Computed values

trigonal Si2CGe (P3m1) was studied in PBEsol, where its density of states within about 0.2 eV of the Fermi level equals 0.262 states/eV per atom. tetragonal GaAlSb2 (P-4m2) was studied in LDA, where its volume equals 28 Å³ per atom. rhombohedral GaInS2 (R3m) was studied in PET-MAD-S 1.6+D3(BJ) (machine-learned potential), where its shear modulus (Hill average) equals 20.64 GPa, its Young's modulus (Hill average) equals 51.87 GPa, its elastic constant C11 equals 96.67 GPa, its elastic constant C12 equals 31.12 GPa, its elastic constant C13 equals 13.14 GPa and its elastic constant C33 equals 43.04 GPa. Within PBEsol, a neutral missing O atom (site 2 of 6) in orthorhombic Zr3HfO8 (Pmm2) (24-atom host supercell) is found to have a largest shift of a host atom of 0.095 Å. Within WC, orthorhombic Mo2W3Si10 (Fmmm) is found to have a formation energy of -0.5 eV per atom. Within revPBE, the (11-20) face of rhombohedral ZnCdSe2 (R3m) (film 8.1 angstroms in thickness) is found to have an ionization potential of 5.6 eV. A sheet of SnZrS2Se2 was studied in r2SCAN, where its ionization potential equals 6.6 eV. A film with its surfaces parallel to the (11-20) planes of Y2C (thickness ≈ 7 Å) was studied in LDA, where its density of states within about 0.2 eV of the Fermi level equals 0.930 states/eV per atom. tetragonal PbSnS2 (P4/mmm) was studied in PBE (remark: doubtful: the cell and its end members may not have kept one structure), where its energy of mixing from PbS and SnS in the Fm-3m structure equals 7.145 meV/atom. Within LDA, triclinic Al3In2 (P-1) (remark: doubtful) is found to have a density of states within about 0.4 eV of the Fermi level of 0.411 states/eV per atom. Within PET-OMat-S (machine-learned potential), a neutral missing P atom in rhombohedral Cs4PBr (R-3m) (24-atom supercell, referenced to the pure elements) is found to have a formation energy of 1.2 eV. Within PBE, a neutral missing Ge atom in trigonal GeSi3C4 (P3m1) (32-atom host supercell) is found to have a mean outward shift of the defect site's first shell of neighbours of 0.147 Å and a largest shift of a host atom of 0.150 Å. CoNi (Pmmn) was studied in PBEsol, where its density of states within about 0.2 eV of the Fermi level equals 1.044 states/eV per atom, its mean Fermi velocity equals 2.863 10⁵ m/s, its spin polarisation near the Fermi level equals -72.67 % and its largest spin moment on one atom equals 1.753 μB. Experiment gives CoNi (Fm-3m) an ordered moment of 1.8 μB (for Co, neutron diffraction). The (100) face of tetragonal SnGeO4 (I-4m2) (film 3.9 angstroms in thickness) was studied in PBEsol, where its ionization potential equals 7.7 eV. Within PW91, cubic CoVSi (F-43m) is found to have a calculated widest gap near the Fermi level of 0.553 eV and a calculated gap between filled and empty levels of 0.553 eV. Within PBE, Al on the Sn site (next to 5 S and 1 Se) in orthorhombic Sn2S3Se (Ima2) (sublattice concentration 1/8) is found to have a substitution energy of -0.5 eV. A neutral missing Ge atom in rhombohedral Li2GeTeO6 (R3) (40-atom host supercell) was studied in PBE, where its mean outward shift of the defect site's first shell of neighbours equals 0.139 Å and its largest shift of a host atom equals 0.417 Å. rhombohedral Hf8B3NO4 (R-3m) was studied in AM05, where its density of states within about 0.4 eV of the Fermi level equals 0.282 states/eV per atom. Within PBE, LiAg7 (Fm-3m) is found to have a density of states within about 0.4 eV of the Fermi level of 0.281 states/eV per atom. Within PBEsol, Sc substituting for Ta (site 2 of 2) in TiTaNbC3 (P-3m1) (16.7% Sc) is found to have a lattice constant a of 3.118 Å, a lattice constant c of 15.22 Å, a mean distance from the doped site to its 6 nearest neighbours of 2.236 Å and a change in volume per atom of 0.275 %. Within PET-OMat-S (machine-learned potential), γ-AgI is found to have a volume of 36 Å³ per atom. In experiments on it, the volume is 34.31 Å³/atom (diffraction). The (110) face of orthorhombic CuNiO4 (Imma) (film 6.0 angstroms in thickness) was studied in PBE, where its density of states within about 0.2 eV of the Fermi level equals 0.510 states/eV per atom, its spin polarisation near the Fermi level equals -70.70 % and its largest spin moment on one atom equals 0.293 μB. Within PBE, the (100) face of tetragonal NiCoFe2 (I-4m2) (film 5.3 angstroms in thickness) is found to have a mean distance to the nearest neighbour of 2.453 Å, a distance between the film's outermost nuclei of 3.620 Å and a shortest distance between two atoms of 2.425 Å. Within HSE03, monoclinic InSc5N6 (C2/m) is found to have a calculated smallest direct gap of 1.379 eV.